Calculated properties

CaF2-type nickel disilicide(111) slab, thickness t = 9.4 Å / r²SCAN / work function 4.63 eV; vs measured: NiSi2 (Fm-3m): work function = 5.03 eV
orthorhombic zirconium disilicide(001) slab (Cmcm), thickness t = 3.7 Å / PBE / work function 4.18 eV; vs measured: ZrSi2 (Cmcm): work function = 3.8 eV (298 K)
orthorhombic WPtPd(100) slab (Imm2), thickness t = 5.5 Å / r²SCAN / work function 4.91 eV
InSbSeTe2 (R3m), sheet, 2 layers / PBE+D3(BJ) / work function 4.32 eV
3R-tantalum disulfide (R3m), nanosheet, number of layers: 1 / LDA / work function 6.17 eV; vs measured: TaS2 (P63/mmc): work function = 5.6 eV
monoclinic ordered Ta₀.₅Nb₀.₅SeTe (Cm), nanosheet, N = 2 layers / PBE+D3(BJ) (remark: doubtful) / work function 5.06 eV
NaCl-type hafnium carbide(001) slab, thickness t = 11.5 Å / LDA / work function 4.53 eV; vs measured: HfC (Fm-3m): work function = 3.47 eV (298 K)
monoclinic Sn₂Si₃CGe₄(010) slab (Cm), thickness t = 5.8 Å / r2SCAN+D3(BJ) / work function 4.60 eV
orthorhombic ordered WGe₀.₅Si₁.₅(010) slab (Amm2), thickness t = 11.5 Å / r²SCAN / work function 4.27 eV
tetragonal Ta₂NbC₃(001) slab (I4/mmm), thickness t = 20.0 Å / PBE / work function 3.81 eV
1T-TiSe2 (P-3m1), sheet, 1 layer / LDA / work function 5.44 eV
heazlewoodite (nickel subsulfide), (101̄1)-oriented surface, thickness t = 12.2 Å / PBE / work function 4.64 eV
magnesium silicide, (110)-oriented film, ca. 11 Å thick, outermost magnesium exchanged for beryllium / SCAN / work function 5.00 eV
B2 NiAl (Pm-3m), (110) surface, 6.1 Å film / PBE / work function 4.72 eV; vs measured: work function = 4.81 eV (CsCl structure (B2), (110) face, photoemission low-energy cutoff)
AuGa₂, (111)-oriented film, ca. 14 Å thick, outermost gallium exchanged for antimony / PBEsol / work function 4.32 eV
hexagonal ordered Ta₀.₅Nb₀.₅N(112̄0) slab (P6̄m2), thickness t = 7.4 Å / PBE / work function 4.01 eV
orthorhombic LaAg₂(110) slab (Imma), thickness t = 8.0 Å / PBEsol / work function 3.35 eV
tetragonal vanadium disulfide(100) slab (P4₂/mnm), thickness t = 17.0 Å / PBEsol / work function 5.76 eV
tetragonal niobium nitride(110) slab (I4₁md), thickness t = 4.1 Å / r²SCAN / work function 2.76 eV; vs measured: NbN (phase not stated): work function = 3.92 eV
alpha-nickel(II) sulfide(101̄0) slab, thickness t = 5.9 Å / PBE / work function 5.18 eV
tetragonal NaScPd₂(110) slab (P4/mmm), thickness t = 9.1 Å / PBE / work function 3.29 eV
orthorhombic vanadium-gallium(010) slab (Cmmm), thickness t = 8.3 Å / PBE / work function 4.48 eV
TaW, (100)-oriented film, ca. 8 Å thick, outermost tantalum exchanged for niobium / PBEsol / work function 4.01 eV
vulcanite copper monotelluride (Pmmn), nanosheet, N = 2 layers / r2SCAN+D3(BJ) / work function 4.68 eV
cubic TiCo(110) slab (Pm3̄m), thickness t = 8.3 Å / PBEsol / work function 4.15 eV
hcp cadmium(0001) slab, thickness t = 10.6 Å / PBEsol / work function 3.96 eV; vs measured: Cd (P63/mmc): work function = 4.22 eV (polycrystal or average over low-index faces)
orthorhombic PtNiSi₂(100) slab (Pmn2₁), thickness t = 7.0 Å / PBE / work function 4.82 eV
monoclinic V₂SbTeS(010) slab (P2₁/m), thickness t = 11.6 Å / PBEsol / work function 4.57 eV
delafossite PdCoO₂(112̄0) slab, thickness t = 5.7 Å / PBEsol+U / work function 5.10 eV; vs measured: PdCoO2 (R-3m): work function = 7.8 eV (single crystal, (0001) face, scanning tunnelling microscopy)
WGe2 (I4/mmm), (100) surface, 14.9 Å film / PBE / work function 4.73 eV
anti-CdI2-type Ti2O (P-3m1), (10-10) surface, 5.2 Å film / LDA / work function 3.38 eV
ZrCuSiAs (P4/nmm), (100) surface, 5.5 Å film / RPBE / work function 4.45 eV